PET-MAD-S 1.6 (machine-learned potential) predicts that hexagonal CdZnSSe (space group P-6m2, No. 187) has a V/N of 19.7 Å^3/atom.
HSE06+D3 gives MoCl6 (space group P-31m) (at 1 GPa) a V/N of 24.6 Å^3/atom.
r²SCAN predicts that tetragonal Cs4Li4Te3S (space group I4mm, No. 107) has a V/N of 33.4 Å^3/atom.
DFT-LDA gives rocksalt magnesium selenide a V/N of 19.7 Å^3/atom.
HSE gives monoclinic Al2B2SbAs3 (space group Cm, No. 8) a V/N of 19.3 Å^3/atom.
PET-OMAD-S (machine-learned potential) gives orthorhombic Mg2Cd3S4Se (space group Imm2, No. 44) (+0.75% biaxial strain in the (001) plane) a V/N of 24.6 Å^3/atom.
PET-OMAD-S (machine-learned potential) predicts that monoclinic Cs4Pt2S2TeSe (space group Cm, No. 8) (at 6 GPa) has a V/N of 26.7 Å^3/atom.
OFR2 predicts that AgAuIn2 (space group P-3m1) has a V/N of 22.1 Å^3/atom.
SOGGA gives CdHg4Se3Te2 (space group Imm2) (-0.8% biaxial strain in the (001) plane) a V/N of 30.6 Å^3/atom.
GGA-PBEsol predicts that orthorhombic ordered Ta0.5Nb0.5Bi (space group Pmm2, No. 25) has a V/N of 22.4 Å^3/atom.
optPBE-vdW gives trigonal Ca2Al2Se5 (space group P-3m1, No. 164) a V/N of 26.8 Å^3/atom.
MS0 gives MnFe2Si (space group Fm-3m) (+1.5% uniaxial strain along [001]) a V/N of 10.5 Å^3/atom. Experimentally, unstrained MnFe2Si (Fm-3m) has a volume of 10.92 Å³/atom (diffraction).
r2SCAN+SOC gives LaPt4Zn (space group P-6m2) a V/N of 18.4 Å^3/atom.
GGA-PBEsol predicts that monoclinic Cu2HgGeTe2SSe (space group Cm, No. 8) (-2.4% uniaxial strain along [001]) has a V/N of 24.2 Å^3/atom.
GGA-PBEsol predicts that rhombohedral ordered Ba0.25Ca0.75Ge2 (space group R32, No. 155) has a V/N of 24.3 Å^3/atom.
PET-OMat-S (machine-learned potential) gives MgPb3Sn2Te6 (space group C2/m) (at 4 GPa) a V/N of 30.5 Å^3/atom.
HSE gives tetragonal Cd2ZnS2Te (space group I-4m2, No. 119) a V/N of 26.4 Å^3/atom.
MACE-MPA-0 (machine-learned potential) predicts that monoclinic RhPt2Si (space group C2/m, No. 12) has a V/N of 14.5 Å^3/atom.
OFR2 gives CaScTaIr2 (space group I-4m2) a V/N of 20.6 Å^3/atom.
DFT-LDA gives GeSiC2 (space group R3m) (at 15 GPa) a V/N of 10.6 Å^3/atom.
PET-MAD-S 1.6 (machine-learned potential) predicts that trigonal CsLiZnF6 (space group P312, No. 149) has a V/N of 16.6 Å^3/atom.
r²SCAN gives rhombohedral La3FeBi (space group R3m, No. 160) (+2% biaxial strain in the (0001) plane) a V/N of 30.2 Å^3/atom.
HSE gives Al7P2As3Sb2 (space group R3m) (-3% biaxial strain in the (10-10) plane) a V/N of 23.0 Å^3/atom.
HSE gives trigonal K2PbSe2 (space group P-3m1, No. 164) a V/N of 33.4 Å^3/atom.
vdW-DF2 predicts that orthorhombic MgLaScPt2 (space group F222, No. 22) has a V/N of 23.8 Å^3/atom.
MACE-MPA-0 (machine-learned potential) gives MgCdSSe (space group P3m1) (at 2 GPa) a V/N of 25.7 Å^3/atom.
optPBE-vdW gives SrPt2ZnMg (space group I-4m2) a V/N of 21.2 Å^3/atom.
r²SCAN predicts that hexagonal VNb5N6 (space group P-62m, No. 189) has a V/N of 10.3 Å^3/atom.
PET-MAD-S 1.6+D3(BJ) (machine-learned potential) predicts that KCaI2Br (space group P1) (+3% biaxial strain in the (001) plane) has a V/N of 41.9 Å^3/atom.
GGA-PBEsol gives orthorhombic yttrium oxyorthogermanate (space group Cmc2_1, No. 36) (+2% biaxial strain in the (001) plane) a V/N of 13.6 Å^3/atom. Measurements on unstrained Y2GeO5 (C2/c) find a volume of 14.09 Å³/atom (300 K, diffraction).
DFT-LDA gives SnO (space group Pca21) (at 6 GPa) a V/N of 14.8 Å^3/atom. As measured, SnO (P4/nmm) at ambient pressure has a volume of 17.46 Å³/atom (diffraction).
r²SCAN predicts that monoclinic NaC2S2 (space group C2/m, No. 12) has a V/N of 22.0 Å^3/atom.